Calculated properties

Compound, Symmetry, Case, Theory, Remark, Result, measured
TiSnO4, "Cmmm, orthorhombic", -, "a calculation of effective masses (r²SCAN on HSE06's structure, without spin-orbit coupling)", -, "average hole effective mass 1.72 m₀; minimum eigenvalue of the hole effective-mass tensor 1.54 m₀; maximum eigenvalue of the hole effective-mass tensor 2.13 m₀; m*_DOS,h 1.69 m₀; splitting between the top two valence bands at the VBM 0.70 eV; smallest energy separation to the next band among states near the valence band maximum 0.54 eV", -
La5RuTe4, I4/m, -, r2SCAN, -, shear modulus 27 GPa; tensile modulus 68 GPa, -
YTa3N6, "P2_1/m, monoclinic", -, r2SCAN, -, ΔHf -1.38 eV atom⁻¹, -
La3AlO6, "Cmc2_1, orthorhombic", -, HSE06, -, computed minimum direct band gap 5.85 eV; computed fundamental gap including spin–orbit effects 5.79 eV, -
CsAg3Te2, "C2/m, monoclinic", -, r²SCAN+rVV10, -, cell volume per atom 29.5 A^3/atom, -
ordered Mn5Sn1.5Ge1.5, "P-62m, hexagonal", -, r2SCAN, -, largest site-resolved magnetic moment 3.69 Bohr magnetons; spontaneous magnetization 1.53 T; magnitude of the spin polarisation P at the Fermi energy 32 %; energy gain of the FM state over the most stable alternative spin configuration 15 meV per magnetic atom, -
WRu2Zn, Fm-3m, -, r2SCAN, -, calculated density 13.36 g cm⁻³; energy above the lowest-energy combination of other phases -88 meV atom⁻¹; crystal binding energy relative to isolated atoms 5.68 eV atom⁻¹; density of states at the Fermi level 0.11 per eV per atom, -
ordered Ge0.25Si0.75, "P-4m2, tetragonal", -, HSE06, -, computed electronic band gap 0.92 eV, -
CsTa(PO4)2, C2/m, (001) surface, r2SCAN, may be polar, surface energy γ 1.10 J/m², -
CuCr2O4, I41/amd, "neutral Cr vacancy, Cr-rich", r2SCAN, -, E_f 6.18 eV, -
Ra3Sb2O8, "R-3m, rhombohedral", -, r2SCAN, -, stabilisation energy of the self-trapped hole relative to the delocalised hole 0.987 eV; STH level depth 2.66 eV, -
(001)-oriented Dy2Ir2Sn surface, "C2/c, monoclinic", -, r2SCAN, -, E_vac − EF 3.49 eV, -
SiTeS, P21/c, (100) surface, r²SCAN+rVV10, -, semilocal ionization energy 5.75 eV; electron affinity at the semilocal level 3.60 eV, -
Y4Se3S2, C2/m, (31-2) surface, r2SCAN, -, surface energy γ 0.54 J/m², -
Ca3Mn2O7, "Cmc2_1, orthorhombic", -, r²SCAN+U, -, shear modulus 87 GPa; tensile modulus 222 GPa, -
YCu6O8I, "Fm-3m, cubic", -, r2SCAN, -, equilibrium crystal shape (ECS) elongation 1; flatness of the equilibrium crystal shape 1; weighted surface energy of the Wulff shape 0.797 J/m²; energy of formation of a 5 nm nanocrystal -1.137 eV atom⁻¹, -
(101)-oriented Y12Pd5In surface, "Immm, orthorhombic", -, r2SCAN, -, surface energy γ 1.12 J/m², -
(0001)-oriented Sc4SnN3 surface, "P6_3/mmc, hexagonal", -, RPBE, "on the Sc side of (0001), next to Sc", "final-state energy EFS for H2 dissociation (adjacent fragments, RPBE) -2.65 eV", -
Cu2MgSiTe4, "I-42m, tetragonal", -, r2SCAN, no self-trapped carrier was found, stabilisation energy of the self-trapped hole relative to the delocalised hole 0.00 eV, -
(001)-oriented TaPd2 surface, "Immm, orthorhombic", -, "BEEF-vdW, on RPBE's structures", -, adsorption energy ΔE_O calculated with the BEEF-vdW functional -1.10 eV, -
CoNiPt2, "P4/mmm, tetragonal", neutral Co vacancy (VCo), r2SCAN, -, net moment change per monovacancy (ΔM_vac) -1.76 Bohr magnetons, -
ordered Zr0.125Ti0.875C2O6, "P-1, triclinic", -, r²SCANh, -, computed electronic band gap 3.28 eV, -
Ca2GaPbN, "P2_1/m, monoclinic", -, r2SCAN, -, shear modulus 30 GPa; tensile modulus 76 GPa, -
In2Hf5N3, "R-3m, rhombohedral", -, r2SCAN, -, cell volume per atom 15.7 A^3/atom, -
Cu9Ta16O48, "Fmmm, orthorhombic", -, r2SCAN, -, calculated density 8.24 g cm⁻³; energy above the lowest-energy combination of other phases 4 meV atom⁻¹; crystal binding energy relative to isolated atoms 6.63 eV atom⁻¹; density of states at the Fermi level 0.20 per eV per atom, -
(001)-oriented W15MnB16 surface, "C2, monoclinic", -, r2SCAN, -, surface energy γ 2.80 J/m², -
Al5C3N, P63mc, compare: mixture, LDA against the same mixture relaxed again, -, formation energy with respect to competing phases (LDA) 52 meV atom⁻¹, -
La2NiO4, "Cmce, orthorhombic", -, HSE06, -, cell volume per atom 13.6 A^3/atom, volume 13.46 Å³/atom (diffraction)
Au2TlBi2, C2/m, (310) surface, r²SCAN+rVV10, -, surface energy γ 0.61 J/m², -
YSb3Te6, "R3m, rhombohedral", "neutral Sb vacancy (VSb), antimony chemical potential at its upper limit", r2SCAN, -, E_f 1.35 eV, -
(010)-oriented Hf5TiN5 surface, "C2/m, monoclinic", -, r2SCAN, -, surface energy γ 1.63 J/m², -
zinc-blende InP, "F-43m, cubic", substitutional Cu on the In site (CuIn), "the study of a defect (r²SCAN+rVV10, against HSE06's band edges)", -, "E_form (mid-gap Fermi level, growth conditions favoring the defect) 1.50 eV", -